First-principles data

Cu2YMg [Fm-3m] / rev-vdW-DF2 / formation energy: -0.2 eV/atom
BaHSeI [Cmc2_1] / r²SCANh / calculated band gap: 4.3 eV
BaOsF6 [R-3m], La substituting for Ba, 1 in 4 / r2SCAN / net spin moment of the cell: 7 μB / largest spin moment on one atom: 1.111 μB
double perovskite MoLa2LiO6, neutral O vacancy (V_O) (site 3 of 3), 40-atom simulation cell, with respect to the elemental phases / PBEsol / formation energy: 5.4 eV
Sc6PtSn2 [P31m], neutral Pt interstitial, 27-atom cell, from the pure elements / HSE06 (remark: doubtful: it includes the strain energy of another functional's geometry) / formation energy: -0.9 eV
ordered Na0.625Li0.375 [Im-3m] / PET-OMat-S (machine-learned potential) / shear modulus (Hill average): 3.44 GPa / Young's modulus (Hill average): 9.18 GPa / elastic constant C11: 10.47 GPa / elastic constant C12: 8.55 GPa / elastic constant C44: 7.48 GPa / highest zone-centre vibration of the computed cell: 196.4 cm⁻¹
cubic lithium sulphide, neutral Li vacancy (V_Li), S-rich case, periodic cell with 48 atoms / rSCAN (remark: doubtful: it includes the strain energy of another functional's geometry) / formation energy: 1.4 eV
GaAlP2 [P3m1], neutral Al vacancy (site 3 of 4), 48-atom cell, from the pure elements / PBEsol (remark: doubtful) / formation energy: 4.9 eV
NiRh8(110) surface [I4/mmm], slab thickness = 16.9 Å / HSE06 / density of states within about 0.2 eV of the Fermi level: 1.033 states/eV per atom
CoSn, (10-10) film, about 10 Å thick / rev-vdW-DF2 / work function: 4.5 eV
InCoMn2 [F-43m] / PBEsol (remark: doubtful) / lattice constant a: 5.960 Å [experiment: a = 6.142 Å (polycrystal, powder XRD)]
Zr5Sc4(110) surface [I4/mmm], slab thickness = 13.5 Å / HISS (remark: doubtful: it includes the strain energy of another functional's geometry) / surface energy: 1.1 J/m2
IrNiO4, (010) film, about 12 Å thick ({110} on the underlying tetragonal axes), with N for the outermost O / r2SCAN / magnetic moment: 0.3 μB/atom
NiYb2BaO5 [Immm] / PBEsol / lattice constant a: 3.679 Å / lattice constant b: 5.616 Å / lattice constant c: 11.08 Å / density: 9.023 g/cm³ / mean distance to the nearest neighbour: 2.161 Å / shortest distance between two atoms: 1.839 Å [experiment: a = 3.745, b = 5.707, c = 11.04 Å (diffraction, on the paper's own axes)]
SnZr4S8 [R-3m], neutral S self-interstitial (S_i), 26-atom simulation cell, with respect to the elemental phases / LDA (remark: doubtful: it includes the strain energy of another functional's geometry) / formation energy: 0.2 eV
AlZn2Sr4Si5 [P-6m2], Ga-for-Zn substitution (Ga_Zn), sublattice concentration 1/6 / HSE06 (remark: doubtful: the cells may differ in a second way, such as a distortion that only some of them made, so their differences needn't come from the stated change) / substitution energy: -0.5 eV